Computed values

- Ce2Co5P3 in P-4m2: DFT-r2SCAN volume 14.3 Å³ per atom
- LiBe4AlN4 in No. 15: DFT-r2SCAN volume 6.9 Å³ per atom
- ordered Ga0.5Al1.5O3 in No. 146: DFT-PBE volume 9.1 Å³ per atom
- MnOCl in Pmmn: r2SCAN+rVV10 volume 16.0 Å³ per atom
- Sc2MnSi2 in P4/mbm: DFT-r2SCAN volume 17.2 Å³ per atom
- KZnHfF7 in No. 63: DFT-PBE volume 14.7 Å³ per atom
- Li4Sr3V2N6 in C2/m: r2SCAN+rVV10 volume 13.0 Å³ per atom
- Ta6Fe7 in R-3m: DFT-r2SCAN volume 14.3 Å³ per atom
- FrSrSb in No. 62: r2SCAN+rVV10 volume 44.2 Å³ per atom
- TlAgI2 in No. 140: DFT-r2SCAN volume 34.4 Å³ per atom; vs lab value: volume = 33.30 Å³/atom (diffraction)
- ferrous pseudobrookite (FeTi2O5): r2SCAN+U volume 11.6 Å³ per atom; vs lab value: volume = 11.62 Å³/atom (diffraction)
- ScTaOs2 in No. 225: DFT-PBE volume 16.3 Å³ per atom
- LiAlSeBr2 in No. 9: DFT-r2SCAN volume 27.6 Å³ per atom
- LuRhSn in No. 62: DFT-r2SCAN volume 20.2 Å³ per atom
- CsPtO2 in No. 12: DFT-r2SCAN volume 24.8 Å³ per atom
- HgBr2 in No. 62: r2SCAN+rVV10 volume 31.3 Å³ per atom; vs lab value: HgBr2 (Cmc21): volume = 32.73 Å³/atom (diffraction)
- FeO(OH) in P212121: r2SCAN+U volume 8.3 Å³ per atom; vs lab value: FeO(OH) (Cmc21): volume = 9.31 Å³/atom (diffraction)
- RbLuS2 in No. 194: DFT-r2SCAN volume 26.1 Å³ per atom; vs lab value: RbLuS2 (R-3m): volume = 26.25 Å³/atom (293 K, diffraction)
- CaGdAlO4 in I4mm: DFT-r2SCAN volume 11.4 Å³ per atom
- Rb3CrI5Cl in No. 38: r2SCAN+rVV10 volume 44.2 Å³ per atom
- Pd2AgGa in No. 123: DFT-r2SCAN volume 15.2 Å³ per atom
- Ca4InBr2Cl in No. 139: r2SCAN+rVV10 volume 28.7 Å³ per atom
- EuBeO2 in No. 64: DFT-PBE volume 11.6 Å³ per atom
- Rb2KScAs2O6 in No. 164: DFT-r2SCAN volume 16.9 Å³ per atom
- HfWC2 in No. 166: DFT-r2SCAN volume 11.3 Å³ per atom
- Co2VO4 in No. 141: r2SCAN+U+rVV10 volume 10.4 Å³ per atom
- CaFe2GeO6 in No. 5: r2SCAN+U volume 11.9 Å³ per atom
- KCo2O4 in No. 11: DFT-r2SCAN volume 12.1 Å³ per atom
- MgFeF6 in No. 5: r2SCAN+U volume 11.3 Å³ per atom
- SOF2 in No. 4: r2SCAN+D4 volume 15.6 Å³ per atom
- MnReO4 in C2/m: r2SCAN+U volume 11.2 Å³ per atom
- SbSI in No. 166: rev-vdW-DF2 volume 30.9 Å³ per atom; vs lab value: SbSI (Pnma): volume = 29.49 Å³/atom (diffraction)